monoclinic InGaO3 [C2/m], Zn substituting for Ga, 12.5% Zn by GGA-PBEsol → net spin magnetic moment per cell 1 Bohr magnetons, highest spin magnetic moment among all atomic sites 0.160 Bohr magnetons
NiFe₄ [I4/m] by DFT-LDA → net magnetic moment μ 2.22 Bohr magnetons per atom [observed: Fe0.8Ni0.2 (alloy): saturation moment per atom 2.22 μB]
WMoAl10 [P312], neutral Al vacancy (site 5 of 5), 36-atom cell, from the pure elements by GGA-PBEsol (remark: doubtful: it includes the strain energy of another functional's geometry) → defect formation enthalpy ΔHf 2.14 eV
ordered Zr₀.₅Ti₀.₅C [P4/mmm], neutral C vacancy (next to 4 Ti and 2 Zr), 32-atom cell, from the pure elements by r²SCAN (remark: doubtful: it includes the strain energy of another functional's geometry) → defect formation enthalpy ΔHf 0.81 eV
diamond cubic Si, (1 1 1) face, 9.4 Å film, hydrogen-capped by PBE0@PBE → VBM depth below vacuum 5.50 eV
ordered Sb₂Se₂.₅S₀.₅ [Pmn2₁], two-dimensional crystal, 1 layer by MACE-MPA-0+D3(BJ) (machine-learned potential) → cleavage energy 0.50 J m-2
Ti₂LiS₄ [Fd3̄m] by r²SCAN (remark: doubtful) → density of states N(E) averaged over approximately EF ± 0.4 eV 0.428 states/eV per atom, spin polarization near the Fermi level 58.12 %, highest spin magnetic moment among all atomic sites 0.343 Bohr magnetons
Sn₂AuCu₅ [Amm2] by GGA-PBEsol → density of states N(E) averaged over approximately EF ± 0.4 eV 0.269 states/eV per atom
Ni₃Co₄Fe₇ [P4/mmm] by GGA-PBE → density of states N(E) averaged over approximately EF ± 0.4 eV 0.942 states/eV per atom, spin polarization near the Fermi level -62.43 %, highest spin magnetic moment among all atomic sites 2.783 Bohr magnetons
Mn₃Ca₂O₈ [C2/m] by GGA-PBE → highest spin magnetic moment among all atomic sites 2.925 Bohr magnetons [observed: ordered moment 2.5 μB (for Mn, give or take 0.2, the larger of two Mn sites' moments, at 4 K, by neutron diffraction, on a powder)]
MoWVSi₆ [Fmm2], neutral C interstitial, 27-atom cell by GGA-PBE (remark: doubtful: the average over energy may be far from the value at the Fermi level itself, and can even change the other way) → density of states N(E) averaged over approximately EF ± 0.4 eV 0.287 states/eV per atom
ordered InSe₀.₅S₀.₅ [R3m] by RPBE+D3 → conduction-band effective mass 0.12 m_0
Zn₂PI [P3m1], (112̄0) face, 4.0 Å film by GGA-PBEsol → VBM depth below vacuum 5.88 eV
ordered Ta₀.₃₇₅Nb₀.₆₂₅ [Pmmm] by DFT-LDA → atomic volume 17.2 Å³ per atom
Fe₂SbAsS₂ [Pc], (0 1 0) face, 5.8 Å film by GGA-PBE (remark: doubtful) → avg. NN distance rNN 2.255 Å, geometric slab thickness excluding atomic radii 4.736 Å, minimum nearest-neighbour distance 2.137 Å
ordered CdTe₀.₂₅Se₀.₇₅ [P4̄3m] by r²SCAN → atomic volume 30.4 Å³ per atom